formula	space group	theory	volume per atom [Å^3/atom]	expt.
RbCdHfTaO6	P21/m	r2SCAN	13.1	-
Ti5Mo5Ge2B4	#79	r2SCAN	13.0	-
TlYTe2	#164	r2SCAN+rVV10	34.7	-
CsCuHgS2	I-4m2	r2SCAN	25.0	-
KInSn2	#19	r2SCAN	32.2	-
Sr2OsO6	#225	PBE	14.1	-
V3S	#121	PBE	12.7	volume = 12.86 Å³/atom (diffraction)
cubic potassium fluorosilicate	#225	r2SCAN0	14.3	volume = 14.99 Å³/atom (diffraction)
Mg(OH)2·H2O	#5	rev-vdW-DF2	8.2	-
CaTiN2	I-42d	PBE	14.6	CaTiN2 (Pmmn): volume = 13.41 Å³/atom (293 K, diffraction)
ordered Sr0.5Ca0.5	#227	r2SCAN	49.6	-
BaSr3Co4O12	#25	r2SCAN+U	12.3	-
TmCo3B2	P6/mmm	r2SCAN	10.5	volume = 10.85 Å³/atom (diffraction)
Mg2ScCr3O8	C2	r2SCAN+U	10.7	-
Ca2LaCu	#62	PBE	32.2	-
TlFe(SO4)2	#148	r2SCAN+U	14.0	-